Formula & Space group & Case & Theory & Remark & Result & observed \\
\hline
AlW$_8$ & I4/mmm & - & r2SCAN & - & density of states within about 0.2 eV of the Fermi level 0.518 states/eV per atom & - \\
Ag6Si2O7 & P2/c & +3% uniaxial strain along [010] & PBEsol & - & volume 13.3 Å³/atom & unstrained Ag6Si2O7 (P2/c): volume = 13.57 Å³/atom (diffraction) \\
TiFe$_2$Cd & P4/mmm & - & rVV10 & doubtful & lowest optical phonon at the zone centre (negative if imaginary) 93.58 cm⁻¹ & - \\
Ba$_8$Sn$_3$GeP$_8$ & P1 & -1.6% (001) biaxial strain & r2SCAN & - & longest distance from P to its first shell of neighbours 2.485 Å; strain normal to the (001) plane 1.139 % & - \\
ScPtPdCu & Pmmm & - & PET-OMat-S (machine-learned potential) & without LO-TO splitting & highest zone-center phonon 228 cm-1 & - \\
InAl7P2As6 & Pm & - & PBEsol & - & volume 22.9 Å³/atom & - \\
Pd₂AuTe₆ & #162 & (0001) in-plane biaxial strain of +2.4%, no out-of-plane cell relaxation & HSE06 & - & theoretical band gap 0.00 eV & - \\
FeCl$_3$ & - & atomically thin sheet & r2SCAN & not the ground state & mean distance to the nearest neighbour 2.385 Å; height between the outermost atoms 2.736 Å; lattice constant a 6.098 Å; mean distance from the Fe site to its 6 nearest neighbours 2.385 Å & - \\